## Ge₂Ga₂Te₅ [P3̄m1]
rev-vdW-DF2 results
lattice parameter a: 4.125 Å
c lattice constant: 16.59 Å
crystal density: 6.267 g/cc
mean nearest-neighbour (NN) spacing: 2.833 Å

## YScN₂ [P4/mmm], +1.6% uniaxial strain along [110]
DFT (PBE) results
lattice parameter a: 3.369 Å
c lattice constant: 4.705 Å
crystal density: 5.035 g/cc
mean nearest-neighbour (NN) spacing: 2.352 Å
smallest first-neighbour distance of scandium: 2.352 Å
longest Sc–neighbour distance in the first coordination sphere: 2.405 Å

## GeSiC2 [P-6m2], at 6 GPa
rev-vdW-DF2 results
lattice parameter a: 3.147 Å
c lattice constant: 6.130 Å
crystal density: 3.939 g/cc
mean nearest-neighbour (NN) spacing: 1.817 Å
smallest first-neighbour distance of germanium: 1.817 Å
longest Ge–neighbour distance in the first coordination sphere: 1.817 Å

## Al4N3P [Pm]
DFT (PBE) results
lattice parameter a: 5.327 Å
lattice constant b: 3.299 Å
c lattice constant: 5.789 Å
crystal density: 2.952 g/cc
mean nearest-neighbour (NN) spacing: 1.959 Å
conventional unit-cell parameter β: 90.55 deg

## Sr₃HfTi₂O₉ [P3̄m1]
DFT (r2SCAN) results
lattice parameter a: 5.621 Å
c lattice constant: 6.897 Å
crystal density: 5.994 g/cc
mean nearest-neighbour (NN) spacing: 2.125 Å

## Tm₃CoAl₁₀ [Pmmm]
DFT (PBE) results
lattice parameter a: 3.914 Å
lattice constant b: 4.281 Å
c lattice constant: 16.14 Å

## TiNbCo₄Al₂ [Pmm2]
DFT (PBEsol) results
lattice parameter a: 3.649 Å
lattice constant b: 3.843 Å
c lattice constant: 7.154 Å
crystal density: 7.125 g/cc
mean nearest-neighbour (NN) spacing: 2.472 Å

## SrBiO₂I [Cmcm]
DFT (PBEsol) results
lattice parameter a: 5.850 Å
lattice constant b: 13.40 Å
c lattice constant: 5.737 Å
crystal density: 6.728 g/cc
mean nearest-neighbour (NN) spacing: 2.528 Å
smallest first-neighbour distance of strontium: 2.466 Å
expt.: a = 5.872, b = 13.534, c = 5.736 Å (diffraction, on the paper's own axes)

## InGaSSe [P3m1], -2.4% biaxial strain in the (0001) plane
PBE+D3(BJ) results
lattice parameter a: 3.729 Å
c lattice constant: 32.60 Å
crystal density: 5.001 g/cc
mean nearest-neighbour (NN) spacing: 2.486 Å
smallest first-neighbour distance of selenium: 2.462 Å
longest Se–neighbour distance in the first coordination sphere: 2.602 Å

## SrPbRu2O6 [I-42m]
DFT (PBEsol) results
lattice parameter a: 5.495 Å
c lattice constant: 7.940 Å
crystal density: 8.215 g/cc
mean nearest-neighbour (NN) spacing: 2.090 Å

## Cr3NiB6 [Amm2]
DFT (PBE) results
lattice parameter a: 2.957 Å
lattice constant b: 2.960 Å
c lattice constant: 17.86 Å

## Co₄NiSi₁₀ [C2/m]
DFT (PBE) results
lattice parameter a: 12.58 Å
lattice constant b: 3.797 Å
c lattice constant: 9.307 Å
crystal density: 4.941 g/cc
mean nearest-neighbour (NN) spacing: 2.312 Å
conventional unit-cell parameter β: 119.6 deg